Calculated properties

In5GaAs3PSb2 [P1] by PBEsol => longitudinal speed of sound in a polycrystal 3.984 km/s, transverse speed of sound in a polycrystal 2.145 km/s, elastic Debye temperature 232.9 K
monoclinic MnVCo$_{6}$In$_{4}$ [C2/m] by PBEsol => longitudinal speed of sound in a polycrystal 5.183 km/s, transverse speed of sound in a polycrystal 2.659 km/s, elastic Debye temperature 372.2 K
orthorhombic ordered Ga$_{0.6}$Al$_{0.4}$P$_{0.6}$As$_{0.4}$ [Imm2] by PBEsol => longitudinal speed of sound in a polycrystal 5.969 km/s, transverse speed of sound in a polycrystal 3.419 km/s, elastic Debye temperature 408.6 K
Rb2Au2Se3S [Amm2] by PBEsol => longitudinal speed of sound in a polycrystal 2.518 km/s, transverse speed of sound in a polycrystal 1.382 km/s, elastic Debye temperature 150.6 K
orthorhombic Al$_{2}$BN$_{2}$P [Imm2] by PBEsol => longitudinal speed of sound in a polycrystal 10.22 km/s, transverse speed of sound in a polycrystal 5.848 km/s, elastic Debye temperature 866.7 K
cubic Ni$_{6}$In$_{2}$N [Fm-3m] by PBEsol => longitudinal speed of sound in a polycrystal 5.271 km/s, transverse speed of sound in a polycrystal 2.510 km/s, elastic Debye temperature 370.1 K
cubic Sc$_{4}$P$_{3}$Se [Pm-3m] by PET-OMAD-S (machine-learned potential) => longitudinal speed of sound in a polycrystal 6.662 km/s, transverse speed of sound in a polycrystal 3.971 km/s, elastic Debye temperature 495.8 K
triclinic ordered Al$_{0.75}$Ga$_{0.25}$P$_{0.25}$As$_{0.5}$Sb$_{0.25}$ [P1] by GFN1-xTB (tight binding) => longitudinal speed of sound in a polycrystal 4.999 km/s, transverse speed of sound in a polycrystal 2.619 km/s, elastic Debye temperature 307.3 K
cubic Ba$_{2}$CdSeO$_{6}$ [Fm-3m] by LDA => longitudinal speed of sound in a polycrystal 5.755 km/s, transverse speed of sound in a polycrystal 3.158 km/s, elastic Debye temperature 445.2 K
monoclinic Ta$_{5}$W$_{3}$N$_{8}$ [C2/m] by PBEsol => longitudinal speed of sound in a polycrystal 6.404 km/s, transverse speed of sound in a polycrystal 3.595 km/s, elastic Debye temperature 547.0 K
orthorhombic TaTiW [Imma] by PBEsol => longitudinal speed of sound in a polycrystal 4.673 km/s, transverse speed of sound in a polycrystal 2.206 km/s, elastic Debye temperature 289.4 K
monoclinic Ag$_{4}$Sn [C2/m] by PBEsol => longitudinal speed of sound in a polycrystal 3.683 km/s, transverse speed of sound in a polycrystal 1.583 km/s, elastic Debye temperature 203.8 K
HgTe [F-43m], at 2 GPa by PBEsol => longitudinal speed of sound in a polycrystal 2.915 km/s, transverse speed of sound in a polycrystal 1.278 km/s, elastic Debye temperature 133.7 K [expt.: HgTe (F-43m) at ambient pressure: longitudinal speed of sound = 2.76 km/s (298 K), Debye temperature = 141 K (from elastic constants, from ultrasonic elastic constants)]
monoclinic InAlGaP$_{3}$ [Cc] by GFN1-xTB (tight binding) => longitudinal speed of sound in a polycrystal 5.671 km/s, transverse speed of sound in a polycrystal 3.061 km/s, elastic Debye temperature 357.3 K
orthorhombic ordered Nb$_{0.5}$Ta$_{0.5}$WSi [Fmm2] by PBEsol => longitudinal speed of sound in a polycrystal 5.669 km/s, transverse speed of sound in a polycrystal 3.060 km/s, elastic Debye temperature 411.9 K
monoclinic ordered In$_{0.2}$Al$_{0.8}$Sb$_{0.8}$P$_{0.2}$ [Cm] by HSE06 => longitudinal speed of sound in a polycrystal 4.851 km/s, transverse speed of sound in a polycrystal 2.759 km/s, elastic Debye temperature 299.8 K
cubic ZrSeTe [F-43m] by PET-OMAD-S (machine-learned potential) => longitudinal speed of sound in a polycrystal 3.165 km/s, transverse speed of sound in a polycrystal 1.802 km/s, elastic Debye temperature 197.5 K
tetragonal ordered Sr$_{0.5}$Ca$_{0.5}$RuSi$_{0.25}$Ge$_{0.75}$ [I4mm] by PBEsol => longitudinal speed of sound in a polycrystal 4.291 km/s, transverse speed of sound in a polycrystal 2.538 km/s, elastic Debye temperature 302.2 K
NbMo7 [Im-3m] by MACE-MPA-0 (machine-learned potential) => longitudinal speed of sound in a polycrystal 6.667 km/s, transverse speed of sound in a polycrystal 3.292 km/s, elastic Debye temperature 436.5 K
cubic WMn$_{2}$Si [Fm-3m] by PET-OMAD-S (machine-learned potential) => longitudinal speed of sound in a polycrystal 6.159 km/s, transverse speed of sound in a polycrystal 3.218 km/s, elastic Debye temperature 470.7 K
monoclinic Ta$_{5}$NbC$_{3}$ [Cm] by PBEsol => longitudinal speed of sound in a polycrystal 5.841 km/s, transverse speed of sound in a polycrystal 3.251 km/s, elastic Debye temperature 451.4 K
Be2SnGeP2As2 [C2] by HSE03 => longitudinal speed of sound in a polycrystal 5.899 km/s, transverse speed of sound in a polycrystal 3.578 km/s, elastic Debye temperature 435.4 K
cubic V$_{6}$CoPd [Pm-3] by SevenNet-0 (machine-learned potential) => longitudinal speed of sound in a polycrystal 5.690 km/s, transverse speed of sound in a polycrystal 2.126 km/s, elastic Debye temperature 303.5 K
tetragonal VFe$_{2}$ [I4/mmm] by PBEsol (remark: doubtful) => longitudinal speed of sound in a polycrystal 6.573 km/s, transverse speed of sound in a polycrystal 3.491 km/s, elastic Debye temperature 515.9 K
lutetium hafnate pyrochlore by MACE-MPA-0 (machine-learned potential) => longitudinal speed of sound in a polycrystal 5.848 km/s, transverse speed of sound in a polycrystal 3.279 km/s, elastic Debye temperature 465.7 K
cubic SrAg$_{4}$In [F-43m] by PET-OMat-S (machine-learned potential) => longitudinal speed of sound in a polycrystal 3.211 km/s, transverse speed of sound in a polycrystal 1.600 km/s, elastic Debye temperature 190.2 K
InGaAl4P2As4 [Cm] by PBEsol => longitudinal speed of sound in a polycrystal 5.630 km/s, transverse speed of sound in a polycrystal 3.160 km/s, elastic Debye temperature 369.5 K
cubic NbAl$_{7}$ [Fm-3m] by PET-OMat-S (machine-learned potential) => longitudinal speed of sound in a polycrystal 5.958 km/s, transverse speed of sound in a polycrystal 2.836 km/s, elastic Debye temperature 374.0 K
monoclinic Ru$_{2}$RhPt [P2/m] by PBEsol => longitudinal speed of sound in a polycrystal 6.138 km/s, transverse speed of sound in a polycrystal 3.508 km/s, elastic Debye temperature 484.2 K
monoclinic Mn$_{5}$Ir [C2/m] by PBEsol (remark: not the ground state) => longitudinal speed of sound in a polycrystal 6.415 km/s, transverse speed of sound in a polycrystal 3.686 km/s, elastic Debye temperature 545.8 K
monoclinic ordered ScTe$_{1.75}$Se$_{0.25}$ [Cm] by r2SCAN => longitudinal speed of sound in a polycrystal 3.860 km/s, transverse speed of sound in a polycrystal 2.103 km/s, elastic Debye temperature 233.9 K
orthorhombic Ti$_{2}$Ir$_{2}$Rh$_{3}$Pt [Fmmm] by PBEsol => longitudinal speed of sound in a polycrystal 5.926 km/s, transverse speed of sound in a polycrystal 3.419 km/s, elastic Debye temperature 469.2 K